Rb$_{2}$GaAlSn$_{4}$ (P2$_{1}$) | DFT (r2SCAN) | computed bandgap energy 0.6 eV
SrB4O7 (Pmn21) | hybrid DFT (HSE06) | computed bandgap energy 9.2 eV [experiment: optical gap 10.33 eV (orthorhombic Pmn21, optical absorption edge)]
SrDyAuSe$_{3}$ (Pnma) | r²SCAN+rVV10 (remark: 4f levels left out) | computed bandgap energy 1.5 eV
La2Pt2O7 (Fd-3m) | hybrid DFT (HSE06) | computed bandgap energy 2.5 eV
LiMgB$_{2}$ (R3m) | DFT (r2SCAN) | computed bandgap energy 0.0 eV
CaSnSe$_{2}$ (I4$_{1}$/amd) | hybrid DFT (HSE06) | computed bandgap energy 1.0 eV
GdBiFe$_{2}$O$_{6}$ (Pmn2$_{1}$) | HSEsol | computed bandgap energy 3.0 eV [experiment: GdBiFe2O6 (alloy, Pnma): band gap 1.8 eV (UV-vis absorption)]
Li2TiS3 (P-1) | hybrid DFT (HSE06) | computed bandgap energy 1.7 eV
KCuThS$_{3}$ (Cmcm) | hybrid DFT (HSE06) | computed bandgap energy 3.0 eV [experiment: band gap 2.95 eV (optical measurement)]
LuCuO$_{2}$ (Pnma) | an optimally tuned hybrid with spin-orbit coupling | computed bandgap energy 4.1 eV
LiHgAsS$_{4}$ (I$\bar{4}$) | DD-r²SCANH with spin-orbit coupling | computed bandgap energy 3.1 eV
Gd3BiO3 (C2/m) | hybrid DFT (HSE06) | computed bandgap energy 0.8 eV
La$_{4}$Ti$_{3}$O$_{12}$ (R32) | r²SCANh | computed bandgap energy 3.8 eV [experiment: La4Ti3O12 (R-3): band gap 3.9 eV (powder, diffuse reflectance)]
LiBe2BO4 (I-42m) | hybrid DFT (HSE06) | computed bandgap energy 8.6 eV
TbPoF (P2$_{1}$3) | DD-r²SCANH (remark: 4f levels left out) | computed bandgap energy 3.2 eV
Cd$_{4}$SeS$_{3}$ (P$\bar{4}$3m) | hybrid DFT (HSE06) | computed bandgap energy 1.9 eV
Ga$_{3}$AsSe$_{2}$ (P3m1) | DD-RSH-CAM with spin-orbit coupling | computed bandgap energy 1.3 eV
Zn$_{2}$AsI (Pmmn) | hybrid DFT (HSE06) | computed bandgap energy 1.6 eV
Li$_{4}$Pd$_{3}$As (I4/mmm) | DFT (r2SCAN) | computed bandgap energy 0.0 eV
orthorhombic CsMgH$_{3}$ | hybrid DFT (HSE06) | computed bandgap energy 4.0 eV
Ac$_{4}$Cd$_{3}$In$_{5}$ (P3m1) | DFT-PBEsol | computed bandgap energy 0.0 eV
CuBe$_{2}$CoO$_{4}$ (R$\bar{3}$m) | r²SCAN+U | computed bandgap energy 2.5 eV
LiSr6CoTa4O18 (P-3) | hybrid DFT (HSE06) | computed bandgap energy 4.5 eV
Ba$_{3}$PdSc$_{2}$O$_{7}$ (P4/mmm) | hybrid DFT (HSE06) | computed bandgap energy 0.3 eV